Ta2CoNiSi2 [R3m, #160]
functional: PET-OMat-S (machine-learned potential)
c44: 94.50 GPa
Poisson's ratio (Hill): 0.296
polycrystalline longitudinal sound velocity: 5.662 km/s
transverse elastic wave velocity in the polycrystal: 3.045 km/s
Debye temperature ΘD from the average sound velocity: 410.8 K

bcc Cr
functional: DFT-PBEsol
c44: 102.6 GPa
Poisson's ratio (Hill): 0.301
polycrystalline longitudinal sound velocity: 7.689 km/s
transverse elastic wave velocity in the polycrystal: 4.101 km/s
Debye temperature ΘD from the average sound velocity: 611.2 K
experiment: C44 100.8 GPa (bcc, single crystal, 298 K, adiabatic), Poisson's ratio 0.21 (293 K), longitudinal speed of sound 6850 m/s (A2 (bcc), 323 K), transverse speed of sound 4005 m/s (293 K), Debye temperature 630 K (compiled low-temperature limit)